Calculations on tetragonal barium titanate with rigid-ion Morse (force field) (remark: doubtful; without LO-TO splitting) yield a top optical phonon of 644 cm-1. When BaTiO3 (P4mm) is measured, the highest zone-centre phonon is 515 cm⁻¹ (single crystal, Raman).